{"compound": "LaAgIn5", "space_group": "P4/mmm", "method": "DFT-PBEsol", "mean atomic volume [Å^3/atom]": 25}
{"compound": "Co7V", "space_group": "P-6m2, No. 187", "method": "DFT-PBEsol", "remark": "doubtful", "DOS within ~0.2 eV of EF [states/eV per atom]": 0.966, "spin polarization near EF [%]": -44.08, "Voigt–Reuss–Hill shear modulus [GPa]": 124.1, "polycrystalline Young's modulus (Hill) [GPa]": 318.5, "elastic stiffness coefficient c11 [GPa]": 414.9, "elastic stiffness coefficient c12 [GPa]": 183.4}
{"compound": "CdPt4PdSb", "space_group": "P4/mmm", "method": "TM", "mean atomic volume [Å^3/atom]": 17}
{"compound": "CoInF6", "space_group": "R-3, No. 148", "method": "PET-OMat-S (machine-learned potential)", "mean atomic volume [Å^3/atom]": 14}
{"compound": "wurtzite ZnTe", "space_group": "P63mc, No. 186", "system": "-1% [11-20] uniaxial strain", "method": "GLLB-SC", "reciprocal of the direction-averaged inverse hole effective mass [mₑ]": 0.281, "observed": "unstrained ZnTe (F-43m): hole mass 0.6 m_e (300 K)"}
{"compound": "Al4CaBaSe4Te4", "space_group": "C222, No. 21", "system": "+1.5% [010] uniaxial strain", "method": "DFT-r2SCAN", "strain energy [meV per atom]": 0.735, "applied uniaxial stress (σ > 0 for tension) [GPa]": 0.520}
{"compound": "C34H30N4S2", "space_group": "P-1, No. 2", "method": "r²SCAN+D3(BJ)", "mean atomic volume [Å^3/atom]": 10, "observed": "volume 10.35 Å³/atom (293 K, diffraction)"}
{"compound": "RhCr", "space_group": "Pmma, No. 51", "system": "applied [010]–[001] shear of +1.8%", "method": "OFR2", "computed energy gap [eV]": 0.0}